compound	space group	experiment	theory	volume per atom [Å³/atom]
BiZr2O2	I4/mmm	-	SevenNet-l3i5 (machine-learned potential)	17.1
ordered AgAlTe0.5Se1.5	Fmm2	-	r2SCAN meta-GGA	25.9
Zn3BeTeS3	R3m	-	SCAN+rVV10	19.9
Ti2ScCa3O9	P-3m1	-	HSE06 hybrid DFT	12.1
SnAuSb2	I-42d	-	DFT (PBEsol)	31.9
Bi2O2Se	I4/mmm	volume 18.49 Å³/atom (diffraction)	SevenNet-l3i5 (machine-learned potential)	19.1
GaInO3	Cmc2_1	GaInO3 (P63/mmc): volume 11.42 Å³/atom (diffraction)	rev-vdW-DF2	12.7
Al3Se4	C2/m	-	rev-vdW-DF2	21.3
Bi2Ru	Pnnm	-	r2SCAN+rVV10+SOC	23.8
IrPdSi2	P21/m	-	mBEEF	14.2
FeTiSi	Pnma	FeTiSi (Ima2): volume 13.23 Å³/atom (diffraction)	MACE-MPA-0 (machine-learned potential)	13.2
Pt2CoZr	I4/mmm	-	r2SCAN+rVV10	15.4
Sn3ZrO8	Immm	-	HSE06 hybrid DFT	12.3
Cu3InO2	Cmce	-	r2SCAN meta-GGA	15.9
Sc2Hf2Zr	R-3m	-	r2SCAN meta-GGA	23.4
CuRh4Hf5	P4/mmm	-	PET-MAD-S 1.6 (machine-learned potential)	17.2
Zn2CaCs2SeS3	Cm	-	r2SCAN meta-GGA	27.5
AuAsTe	Pca2_1	-	r2SCAN+D3(BJ)	25.7
Fe2Cu3MnGe6	C2/m	-	DFT (PBEsol)	14.4
ordered ZnSe0.5Te0.5	Cm	-	HSE06 hybrid DFT	26.0
Bi2AuSb	R-3m	-	DFT (PBEsol)	27.7
RhMnHf2	Fm-3m	-	DFT (PBEsol)	16.0
TaLaN2O	P2_1/m	-	MACE-MPA-0 (machine-learned potential)	17.8
BaLa2Co	P-3m1	-	MACE-MPA-0 (machine-learned potential)	36.8